We ran GGA-PBE on a nanosheet of HfSnTe₈Zr₂ (strained -0.8% along both in-plane axes) (remark: doubtful) and found that its density of states within about 0.2 eV of the Fermi level is 0.307 states/eV per atom.
When monoclinic NiSi₄Ti₃ (space group Pm, No. 6) (+1.5% axial strain along [001] at fixed cross-section) is calculated with GGA-PBEsol, the density of states within about 0.2 eV of the Fermi level is 0.590 states/eV per atom.
When tetragonal AuO₄Y₂ (space group I4/mmm, No. 139) is calculated with WC (remark: doubtful), the density of states within about 0.2 eV of the Fermi level is 0.060 states/eV per atom.
When orthorhombic HfNbSi₄Ti₂ (space group Pmm2, No. 25) (under 12 GPa pressure) is calculated with TPSS, the density of states within about 0.2 eV of the Fermi level is 0.540 states/eV per atom.
We ran GGA-PBEsol on MoFe2Al (space group Fm-3m) and found that its density of states within about 0.2 eV of the Fermi level is 0.884 states/eV per atom, its mean Fermi velocity is 1.897 10⁵ m/s, its spin polarisation near the Fermi level is 81.86 %, its shear modulus (Hill average) is 71.99 GPa, its Young's modulus (Hill average) is 196.7 GPa and its elastic constant C11 is 288.2 GPa.
When cubic Mg₂Pb (space group Fm-3m, No. 225) (uniaxial [001] strain of -3%) is calculated with GGA-PBE, the density of states within about 0.2 eV of the Fermi level is 0.106 states/eV per atom, the energy relative to the unstrained cell is 3.501 meV/atom and the uniaxial stress, positive in tension is -1.350 GPa.
We ran revPBE on tetragonal EuGe₂Pd₂ (space group P4/nmm, No. 129) (remark: doubtful) and found that its density of states within about 0.2 eV of the Fermi level is 0.525 states/eV per atom and its spin polarisation near the Fermi level is 2.96 %.
We ran GGA-PBEsol on tetragonal Al₂CuNi (space group P4/mmm, No. 123) and found that its density of states within about 0.2 eV of the Fermi level is 0.233 states/eV per atom, its mean Fermi velocity is 9.036 10⁵ m/s, its shear modulus (Hill average) is 69.64 GPa, its Young's modulus (Hill average) is 181.2 GPa, its elastic constant C11 is 196.1 GPa and its elastic constant C12 is 129.9 GPa.
We ran LDA on In3Ga2Sb5 (space group R3m) (-2% biaxial strain in the (0001) plane) and found that its density of states within about 0.2 eV of the Fermi level is 0.030 states/eV per atom, its energy relative to the unstrained cell is 8.193 meV/atom and its mean in-plane stress, positive in tension is -2.179 GPa.
We ran vdW-DF-C09 on monoclinic Fe₄Ni₃Pt (space group C2/m, No. 12) ((001) in-plane biaxial strain of +2%) and found that its density of states within about 0.2 eV of the Fermi level is 0.626 states/eV per atom, its spin polarisation near the Fermi level is -45.65 % and its largest spin moment on one atom is 2.685 μB.
We ran GGA-PBE on rocksalt CSi and found that its density of states within about 0.2 eV of the Fermi level is 0.141 states/eV per atom.
When monoclinic AgCo₂Cu (space group Cm, No. 8) is calculated with r²SCAN, the density of states within about 0.2 eV of the Fermi level is 0.638 states/eV per atom, the mean Fermi velocity is 3.651 10⁵ m/s, the spin polarisation near the Fermi level is -57.86 % and the largest spin moment on one atom is 1.943 μB.
We ran rev-vdW-DF2 on In2B2N3As (space group R3m) (at 1 GPa) and found that its density of states within about 0.2 eV of the Fermi level is 0.192 states/eV per atom.
When trigonal BiNbS₆Sr (space group P312, No. 149) is calculated with RPBE, the density of states within about 0.2 eV of the Fermi level is 0.440 states/eV per atom.
When monoclinic Co₂GeNi₂Si₃ (space group Pm, No. 6) (using the Pt₂Ni₂GeSi₃ cell parameters) is calculated with AM05, the density of states within about 0.2 eV of the Fermi level is 0.420 states/eV per atom.
As measured, LaAg (Pm-3m) has a C11 of 60.3 GPa (270 K, elastic constant measurement) and a C12 of 43.2 GPa (270 K, elastic constant measurement). When CsCl-type LaAg (space group Pm-3m) is calculated with revPBE+D3(BJ), the density of states within about 0.2 eV of the Fermi level is 1.048 states/eV per atom, the mean Fermi velocity is 4.761 10⁵ m/s, the shear modulus (Hill average) is 11.77 GPa, the Young's modulus (Hill average) is 32.98 GPa, the elastic constant C11 is 59.13 GPa and the elastic constant C12 is 53.87 GPa.
When tetragonal IrO₂ (space group P4₂/mnm, No. 136) is calculated with GGA-PBE, the density of states within about 0.2 eV of the Fermi level is 0.481 states/eV per atom.
When cubic NNb (space group Fm-3m, No. 225) is calculated with SCAN (remark: doubtful), the density of states within about 0.2 eV of the Fermi level is 0.422 states/eV per atom.
We ran r2SCAN+rVV10 on rhombohedral MoN₂Ru (space group R-3m, No. 166) (under 4 GPa pressure) and found that its density of states within about 0.2 eV of the Fermi level is 0.710 states/eV per atom and its mean Fermi velocity is 4.512 10⁵ m/s.
We ran r²SCAN on trigonal C₃NbTiW (space group P3m1, No. 156) and found that its density of states within about 0.2 eV of the Fermi level is 0.361 states/eV per atom.
When rhombohedral Al₂C₃Ta₅ (space group R-3m, No. 166) (+2% biaxial (0001) strain at constant perpendicular cell length) is calculated with BLYP, the density of states within about 0.2 eV of the Fermi level is 0.278 states/eV per atom.
When trigonal C₂SiTa (space group P3m1, No. 156) (+4.5% biaxial (0001) strain at constant perpendicular cell length) is calculated with LDA, the density of states within about 0.2 eV of the Fermi level is 0.509 states/eV per atom and the mean Fermi velocity is 3.318 10⁵ m/s.
When rhombohedral Hf₅NO₄ (space group R-3m, No. 166) (using the Hf₅C₄N cell parameters) is calculated with r²SCAN, the density of states within about 0.2 eV of the Fermi level is 0.412 states/eV per atom.
We ran PW91 on tetragonal Al₂InNSb₂ (space group I-4m2, No. 119) and found that its density of states within about 0.2 eV of the Fermi level is 0.360 states/eV per atom.
When tetragonal CoCuTi₂ (space group P4/mmm, No. 123) ((100) in-plane biaxial strain of +2%) is calculated with r²SCAN (remark: doubtful), the density of states within about 0.2 eV of the Fermi level is 0.765 states/eV per atom, the mean Fermi velocity is 3.107 10⁵ m/s and the largest spin moment on one atom is 1.444 μB.
We ran optB88-vdW on trigonal AsSbTe₅Ti₂ (space group P3m1, No. 156) and found that its density of states within about 0.2 eV of the Fermi level is 0.908 states/eV per atom.
When unstrained AsMn (P63/mmc) is measured, the ordered moment is 2.7 μB (powder, for Mn, 293 K, form factor extrapolated to H = 0, neutron diffraction). When orthorhombic AsMn (space group Pnma, No. 62) ((001) in-plane biaxial strain of -1.5%) is calculated with LDA, the density of states within about 0.2 eV of the Fermi level is 0.567 states/eV per atom, the spin polarisation near the Fermi level is -51.60 % and the largest spin moment on one atom is 1.546 μB.
We ran LAK on MoTaC2 (space group P-3m1) and found that its density of states within about 0.2 eV of the Fermi level is 0.585 states/eV per atom and its mean Fermi velocity is 3.856 10⁵ m/s.
When tetragonal CuSn₂ (space group I4/mmm, No. 139) (using the AgSn₂ cell parameters) is calculated with GGA-PBEsol, the density of states within about 0.2 eV of the Fermi level is 0.396 states/eV per atom and the mean Fermi velocity is 8.888 10⁵ m/s.
When monoclinic AgAuSn₃ (space group C2, No. 5) (uniaxial [100] strain of +4.5%) is calculated with r2SCAN+SOC, the density of states within about 0.2 eV of the Fermi level is 0.383 states/eV per atom.
When tetragonal AlSb (space group P4/mmm, No. 123) is calculated with GGA-PBEsol (remark: doubtful), the density of states within about 0.2 eV of the Fermi level is 0.487 states/eV per atom and the mean Fermi velocity is 9.333 10⁵ m/s.
Measurements on unstrained FeB (Pnma) find an ordered moment of 1.1 μB (for Fe, 4 K, magnetisation). We ran GGA-PBEsol on FeB (space group Pnma) (+1% uniaxial strain along [001], other dimensions held) and found that its density of states within about 0.2 eV of the Fermi level is 0.806 states/eV per atom, its spin polarisation near the Fermi level is -76.78 %, its largest spin moment on one atom is 1.169 μB, its energy relative to the unstrained cell is 1.346 meV/atom and its uniaxial stress, positive in tension is 5.333 GPa.